LDA run on rhombohedral ordered Ge0.1Si0.9 [No. 160], substitutional gallium on the silicon site (Ga_Si) (site 5 of 9), 1-in-36 replacement (remark: doubtful: it includes the strain energy of another functional's geometry) finished: substitution energy = 0.68 eV
HSE06 run on orthorhombic BiSbS2I2 [No. 31], ultrathin sheet, number of layers: 2 finished: VBM depth below vacuum = 6.13 eV
HSE06 run on rhombohedral CdCl2 [No. 166], ultrathin sheet, 1-layer-thick film finished: calculated minimum direct band gap = 5.436 eV [measured: bulk CdCl2 (R-3m): band gap 6.4 eV (single crystal, near-normal-incidence reflectance)]
GGA-PBE run on cubic Ni(001) slab [No. 225], 12.1 Å thick layer finished: average DOS within approximately ±0.2 eV of the Fermi level = 1.633 states/eV per atom, near-E_F spin polarization = -78.99 %, maximum spin magnetic moment on a single atom = 0.713 μB
GGA-PBEsol run on orthorhombic FeAs2(010) slab [No. 58], 12.0 Å thick layer finished: electron work function = 4.96 eV
GGA-PBEsol run on orthorhombic Ni2Fe [No. 47] finished: formation enthalpy = -0.04 eV atom⁻¹
PET-OMAD-S (machine-learned potential) run on tetragonal ordered MgSn0.5Si0.5N2(100) slab [No. 82], 4.7 Å thick layer finished: surface energy σ = 1.56 J/m²
GGA-PBE run on alpha-Sn [Fd-3m] (remark: doubtful) finished: average DOS within approximately ±0.2 eV of the Fermi level = 0.086 states/eV per atom